{"formula": "CsNa2NbO4", "sg": "I-42m", "case": "-3% biaxial strain in the (001) plane, other dimensions held", "xc": "DFT (PBEsol)", "static k value": 6.3}
{"formula": "Be3CdS2Se2", "sg": "R3m", "xc": "DFT (PBEsol)", "remark": "doubtful", "static k value": 9.2}
{"formula": "GeHfN4Sn2", "sg": "Cm", "case": "+3% uniaxial strain along [010]", "xc": "DFT (r2SCAN)", "static k value": 19.9}
{"formula": "MgZn2O3", "sg": "Cmc21", "xc": "DFT (PBEsol)", "static k value": 8.2}
{"formula": "AgGeInS3Te", "sg": "P1", "xc": "DFT (r2SCAN)", "static k value": 9.8}
{"formula": "ordered AlAs0.8Sb0.2", "sg": "I-4m2", "xc": "DFT (PBEsol)", "remark": "doubtful", "static k value": 12.1}
{"formula": "BiMgO3", "sg": "R3", "xc": "DFT (PBEsol)", "static k value": 20.4}
{"formula": "ordered Mg0.5Cd0.5S0.5Se0.5", "sg": "P3m1", "case": "+3% biaxial strain in the (0001) plane, other dimensions held", "xc": "DFT (PBEsol)", "remark": "doubtful", "static k value": 9.2}
{"formula": "AgAlSiTe4", "sg": "I-4", "xc": "DFT (r2SCAN)", "static k value": 10.2}
{"formula": "SrCa3O4", "sg": "Pm-3m", "xc": "DFT (PBEsol)", "static k value": 21.2}
{"formula": "Cl4Li2Mg", "sg": "Cmmm", "xc": "DFT (PBEsol)", "static k value": 8.7}
{"formula": "GaIO6Ra", "sg": "P312", "xc": "DFT (r2SCAN)", "static k value": 9.5}
{"formula": "Ac2Br2SSe", "sg": "P-4m2", "case": "+0.5% biaxial strain in the (001) plane", "xc": "DFT (r2SCAN)", "static k value": 13.1}
{"formula": "Ba2ReH7", "sg": "Cm", "xc": "DFT (PBEsol)", "static k value": 12.0}
{"formula": "F6RbTa", "sg": "Fm-3m", "case": "+2% uniaxial strain along [111]", "xc": "DFT (PBEsol)", "static k value": 3.6}
{"formula": "Ga2Mg3O6", "sg": "R3m", "case": "-2.4% biaxial strain in the (0001) plane, other dimensions held", "xc": "DFT (r2SCAN)", "static k value": 9.5}
{"formula": "epsilon-Bi2O3", "xc": "DFT (r2SCAN)", "static k value": 31.1, "observed": "Bi2O3 (P21/c): static permittivity = 18.2 (298 K, at 2 MHz)"}
{"formula": "MgCdZn4Se2Te4", "sg": "C222", "xc": "DFT (r2SCAN)", "static k value": 10.0}
{"formula": "Mg2O7V2", "sg": "C2/m", "xc": "DFT (PBEsol)", "remark": "doubtful: two programs disagree under PBEsol", "static k value": 47.4, "observed": "Mg2O7V2 (P-1): static permittivity = 10.5 (polycrystal, microwave dielectric measurement)"}
{"formula": "CaKO4RbSn", "sg": "P2/m", "case": "-1.5% biaxial strain in the (001) plane", "xc": "DFT (r2SCAN)", "static k value": 10.0}
{"formula": "KSSeTl", "sg": "Ima2", "case": "+0.75% uniaxial strain along [010]", "xc": "DFT (r2SCAN)", "static k value": 11.4}
{"formula": "La2MgO6Ti", "sg": "R-3", "xc": "LDA+U", "static k value": 42.8, "observed": "La2MgO6Ti (complex perovskite, P21/c): static permittivity = 27.6 (at microwave frequency)"}
{"formula": "Al2CaTe4", "sg": "P4/nbm", "xc": "DFT (PBEsol)", "remark": "doubtful", "static k value": 13.9}
{"formula": "Mg2O4Si", "sg": "P-3m1", "case": "+1.2% uniaxial strain along [1-100]", "xc": "DFT (PBEsol)", "static k value": 8.1, "observed": "unstrained Mg2O4Si (Pnma): static permittivity = 6.4 (ceramic, at 8 GHz)"}